{"formula": "ordered Mo0.75W0.25Se2", "sg": "Pmm2", "case": "under biaxial strain of +1.5% in the (010) plane", "xc": "PBE+D3(BJ)", "volume per atom [A^3/atom]": 20.2}
{"formula": "δ-HAlO2", "sg": "Pmn21", "case": "pressure: 5 GPa", "xc": "HSE06@PBE", "computed E_gap [eV]": 7.89}
{"formula": "RbCsGe2Cl6", "sg": "Pm", "case": "under uniaxial strain of -1.6% in the [100] direction", "xc": "DFT (PBEsol)", "largest Ge–ligand distance in the first coordination shell [Å]": 2.340, "mean strain normal to the load axis [%]": 0.570}
{"formula": "AlB2N2P", "sg": "P-6m2", "case": "pressure: 2 GPa", "xc": "PET-OMat-S+D3(BJ) (machine-learned potential)", "volume per atom [A^3/atom]": 12.3}
{"formula": "TiTaSiGe", "sg": "Pm", "xc": "PET-OMat-S (machine-learned potential)", "G_VRH [GPa]": 74.79, "E_VRH [GPa]": 193.9, "isotropic Poisson ratio (VRH)": 0.296, "longitudinal sound velocity vl (polycrystalline) [km/s]": 5.460, "polycrystalline transverse sound velocity [km/s]": 2.937, "θD from elastic constants [K]": 389.2}
{"formula": "HfNb3WC5 (hafnium niobium tungsten carbide)", "sg": "R3m", "case": "under biaxial strain of +1% in the (0001) plane", "xc": "r2SCAN meta-GGA", "computed E_gap [eV]": 0.00}
{"formula": "ScAlO3 (scandium aluminum oxide)", "sg": "R32", "case": "under uniaxial strain of -2% in the [0001] direction", "xc": "rigid-ion Morse (force field)", "volume per atom [A^3/atom]": 10.0, "expt.": "unstrained ScAlO3 (Pnma): volume = 9.30 Å³/atom (293 K, diffraction)"}
{"formula": "KYS2 (potassium yttrium sulfide)", "sg": "R-3m", "xc": "HSE06 hybrid DFT", "computed direct band gap [eV]": 4.134}
{"formula": "ZnSnPF", "sg": "P4/mmm", "xc": "r2SCAN meta-GGA", "C33 [GPa]": 207.4, "C44 [GPa]": 18.21, "isotropic Poisson ratio (VRH)": 0.318, "longitudinal sound velocity vl (polycrystalline) [km/s]": 4.006, "polycrystalline transverse sound velocity [km/s]": 2.071, "θD from elastic constants [K]": 259.4}
{"formula": "ordered Ta0.5Nb0.5N", "sg": "Imm2", "xc": "revTPSS", "remark": "doubtful: it includes the strain energy of another functional's geometry", "formation energy [eV/atom]": -1.13}
{"formula": "intermetallic Co3PdMn3", "sg": "R3", "xc": "PET-OMat-S (machine-learned potential)", "G_VRH [GPa]": 90.10, "E_VRH [GPa]": 161.6, "C11 [GPa]": 194.3, "C12 [GPa]": -20.15, "C13 [GPa]": -45.62, "C33 [GPa]": 236.4}
{"formula": "δ-TiN", "case": "(001)-plane biaxial strain: +1.5%, cell clamped out of plane", "xc": "DFT-LDA", "remark": "without LO-TO splitting", "highest optical phonon frequency at Γ [cm^-1]": 551}
{"formula": "Sn2Si4C5Ge", "sg": "P3m1", "xc": "DFT (PBE)", "formation energy [eV/atom]": 0.38}
{"formula": "InGaAlSb3", "sg": "P3m1", "xc": "r2SCAN meta-GGA", "remark": "without LO-TO splitting", "highest optical phonon frequency at Γ [cm^-1]": 317}
{"formula": "NiRuGeSi", "sg": "Pmn21", "xc": "DFT-LDA", "calculated density [g/cm^3]": 8.297, "average nearest-neighbor distance [Å]": 2.357, "unit-cell parameter a [Å]": 3.059, "unit-cell parameter b [Å]": 5.500, "unit-cell edge length c [Å]": 6.196, "avg. NN distance at the Ru site (10 neighbors) [Å]": 2.594}
{"formula": "Ta3WS8 (tantalum tungsten sulfide)", "sg": "Imm2", "xc": "DFT-LDA", "electronic DOS in a window of about ±0.4 eV centered on the Fermi energy [states/eV per atom]": 0.506}
{"formula": "WSeTe", "sg": "P-6m2", "xc": "DFT-LDA", "remark": "doubtful: it includes the strain energy of another functional's geometry", "formation energy [eV/atom]": -0.31}
{"formula": "TaIrO4 (tantalum iridium oxide)", "sg": "Cmmm", "xc": "DFT (PBEsol)", "formation energy [eV/atom]": -1.85}
{"formula": "Ga2AlP3 (gallium aluminum phosphide)", "sg": "P3m1", "xc": "MACE-MPA-0 (machine-learned potential)", "volume per atom [A^3/atom]": 20.9}
{"formula": "HfVC", "sg": "P3m1", "xc": "DFT (PBE)", "remark": "doubtful", "electronic DOS in a window of about ±0.2 eV centered on the Fermi energy [states/eV per atom]": 0.970}
{"formula": "KCaCl3 (potassium calcium chloride)", "sg": "Pm-3m", "xc": "optB88-vdW", "volume per atom [A^3/atom]": 30.5}
{"formula": "Pb2TiSnO6", "sg": "P4/mmm", "xc": "DFT (PBE)", "remark": "doubtful: it includes the strain energy of another functional's geometry", "formation energy [eV/atom]": -1.77}
{"formula": "Ga2Al2SiO8", "sg": "Cm", "case": "-0.75% biaxial strain in the (001) plane", "xc": "r2SCAN meta-GGA", "electron effective mass [m0]": 0.39}
{"formula": "Ca3FeF8 (calcium iron fluoride)", "sg": "Cmcm", "xc": "PBE+U", "net magnetic moment μ [μB/atom]": 0.33}
{"formula": "Ru2Hf2AsP", "sg": "P-6", "xc": "r2SCAN+rVV10", "electronic DOS in a window of about ±0.4 eV centered on the Fermi energy [states/eV per atom]": 0.427}
{"formula": "cubic CsPbBr3", "sg": "Pm-3m", "xc": "TPSS", "volume per atom [A^3/atom]": 43.6, "expt.": "volume = 40.45 Å³/atom (diffraction)"}
{"formula": "TaZr3C4 (tantalum zirconium carbide)", "sg": "P-6m2", "xc": "DFT (PBE)", "calculated density [g/cm^3]": 7.088, "average nearest-neighbor distance [Å]": 2.214, "unit-cell parameter a [Å]": 3.835, "unit-cell edge length c [Å]": 9.246, "avg. NN distance at the Zr site (5 neighbors) [Å]": 2.263}
{"formula": "ordered Ga0.75Al0.25Sb", "sg": "Amm2", "case": "under uniaxial strain of +2% in the [010] direction", "xc": "PBE0@PBE", "computed direct band gap [eV]": 1.516}
{"formula": "hcp Ru", "sg": "P63/mmc", "xc": "optB88-vdW", "volume per atom [A^3/atom]": 14.0, "expt.": "volume = 13.55 Å³/atom (diffraction)"}
{"formula": "CoPd2Si6 (cobalt palladium silicide)", "sg": "Immm", "case": "pressure: 2.5 GPa", "xc": "r2SCAN meta-GGA", "unit-cell parameter a [Å]": 3.842, "unit-cell parameter b [Å]": 5.768, "unit-cell edge length c [Å]": 11.67, "calculated density [g/cm^3]": 5.652, "average nearest-neighbor distance [Å]": 2.332, "avg. NN distance at the Pd site (8 neighbors) [Å]": 2.471}
{"formula": "NbSi2 (niobium silicide)", "sg": "I4/mmm", "case": "lattice fixed to that of WSi2", "xc": "DFT (PBEsol)", "average nearest-neighbor distance [Å]": 2.595, "avg. NN distance at the Nb site (10 neighbors) [Å]": 2.615}
{"formula": "HgZnS2", "sg": "P3m1", "xc": "MACE-MPA-0 (machine-learned potential)", "K0 [GPa]": 57}